At the vdW-DF3-opt2 level, CrCl2 (space group Pnnm) shows an energy of formation of -1.09 eV/atom. In experiments on CrCl2 (Pnnm), the formation enthalpy is -94.5 kcal/mol, or -1.37 eV/atom (orthorhombic, 298 K).
At the PBE+D3 level, B33 NiZr shows an energy of formation of -0.48 eV/atom. In the lab, it shows a formation enthalpy of -0.5234 eV/atom (298 K, direct synthesis calorimetry).
At the BEEF-vdW level, In2Te4Zn (space group I-4) shows an energy of formation of -0.39 eV/atom.
At the PBE level, zincite (OZn) shows an energy of formation of -1.43 eV/atom. Measurements on OZn (P63mc) find a formation enthalpy of -348.3 kJ/mol (zincite, 298 K).
According to PBE+D3, AgAsSe2 (space group R-3m) has an energy of formation of -0.09 eV/atom. Measurements on AgAsSe2 (phase not stated) find a formation enthalpy of -54.4 kJ/mol (298 K, EMF).
According to LDA, BiSbSe2Te (space group R3m) has an energy of formation of -0.27 eV/atom.
According to r2SCAN, corrected for spin-orbit coupling, LiNbO3-type LiO3Ta has an energy of formation of -2.94 eV/atom. When it is measured, the formation enthalpy is -1416 kJ/mol (rhombohedral, powder, 298 K, oxide melt solution calorimetry with thermochemical cycle).
According to MS2, B1 LuN has an energy of formation of -1.85 eV/atom. Experiment gives LuN (Fm-3m) a formation enthalpy of -339 kJ/mol, or -1.76 eV/atom (rock salt).
At the RPBE level, AgAlTe2 (space group I-42d) shows an energy of formation of -0.38 eV/atom.
According to HSE06+D3, KBO2 (space group R-3c) has an energy of formation of -2.44 eV/atom. Experiment gives KBO2 (R-3c) a formation enthalpy of -981.6 kJ/mol (298.15 K).
At the optB86b-vdW level, CrAs (space group Pnma) shows an energy of formation of -0.20 eV/atom.
According to vdW-DF2, Cu12S13Sb4 (space group I-43m) has an energy of formation of -0.32 eV/atom. Experimentally, it has a formation enthalpy of -0.3323 eV/atom (powder, 298 K, EMF with a Cu+ solid electrolyte).
At the vdW-DF3-opt2 level, tetragonal perovskite O3PbTi shows an energy of formation of -2.51 eV/atom. Measurements on it find a formation enthalpy of -286.5 kcal/mol, or -2.485 eV/atom (distorted CaTiO3 type, 298 K).
At the HSE06+D3 level, AsClHg3S4 (space group P63mc) shows an energy of formation of -0.33 eV/atom.
According to vdW-DF-cx, tetragonal CsAuBr3 perovskite (space group I4/mmm) has an energy of formation of -0.91 eV/atom.
According to vdW-DF3-opt2, CdCu2S4Si (space group Pmn21) has an energy of formation of -0.56 eV/atom.
At the PET-OMATPES (a learned potential that was trained on r2SCAN), at its own relaxed structure and not DFT's level, AlLa (space group Cmcm) shows an energy of formation of -0.45 eV/atom.
According to vdW-DF2, C16 NiZr2 has an energy of formation of -0.35 eV/atom. As measured, NiZr2 (I4/mcm) has a formation enthalpy of -93.61 kJ/mol (298 K, direct synthesis calorimetry).
At the r2SCAN, corrected for spin-orbit coupling level, Ir2S3 (space group Pbcn) shows an energy of formation of -0.50 eV/atom. In the lab, it shows a formation enthalpy of -56 kcal/mol (298 K).
At the r2SCAN+rVV10, corrected for spin-orbit coupling level, trirutile CoO6Sb2 shows an energy of formation of -1.57 eV/atom.
According to HSEsol, Sn3Y5 (space group P63/mcm) has an energy of formation of -0.92 eV/atom. Measurements on Sn3Y5 (P63/mcm) find a formation enthalpy of -582.4 kJ/mol (calorimetry).
According to vdW-DF-cx, GaS9SbTb4 (space group Aea2) has an energy of formation of -1.67 eV/atom.
According to BLYP, cotunnite-type PbBr2 (space group Pnma) has an energy of formation of -1.03 eV/atom. When it is measured, the formation enthalpy is -277.4 kJ/mol (298 K).
At the r2SCAN-L level, TlAgTe2 (space group I-4m2) shows an energy of formation of -0.06 eV/atom. As measured, it has a formation enthalpy of -71.51 kJ/mol, or -0.1853 eV/atom (298 K, EMF).